Compound, Symmetry, Functional, Remark, Result, expt.
MnOs2O6, C2/m, r²SCAN+U, the magnetic order is undecided, magnetization 0.00 T, -
BaCrReO6, F-43m, r²SCAN+U, -, magnetization 0.00 T, -
CrO (chromium(II) oxide), Cmcm, r²SCAN+U, -, magnetization 0.00 T, -
KTiAs, P4/nmm, DFT (r2SCAN), -, magnetization 0.00 T; magnitude of the spin polarization at the Fermi level 0.0 %, -
Ba2Co2O5, Pba2, r²SCAN+U, -, magnetization 0.00 T; energy change from FM to the most stable non-FM ordering -150 meV per magnetic atom, -
EuPtSn, Pnma, DFT (r2SCAN), -, magnetization 0.00 T; magnitude of the spin polarization at the Fermi level 0.0 %; energy change from FM to the most stable non-FM ordering -7 meV per magnetic atom, -
CdI2-type iron(II) bromide, P-3m1, r²SCAN+rVV10, -, magnetization 0.00 T, "saturation moment per atom = 1.416 μB (in a saturating field, 4.2 K, magnetization above the metamagnetic transition at 3.15 T)"
Sr2Co2O5, Ima2, r²SCAN+U, -, magnetization 0.16 T; magnitude of the spin polarization at the Fermi level 77 %; energy change from FM to the most stable non-FM ordering -25 meV per magnetic atom, -
perovskite MnVO3, Pnma, DFT (r2SCAN), -, magnetization 0.00 T; energy change from FM to the most stable non-FM ordering -57 meV per magnetic atom, -
Rb3Mo2I9, R3m, r²SCAN+rVV10, -, magnetization 0.00 T, -
U2O2Cl5, Cmmm, r²SCAN+rVV10, -, magnetization 0.00 T; magnitude of the spin polarization at the Fermi level 0.0 %, -
CrV2O7, C2, r²SCAN+U, -, magnetization 0.18 T, -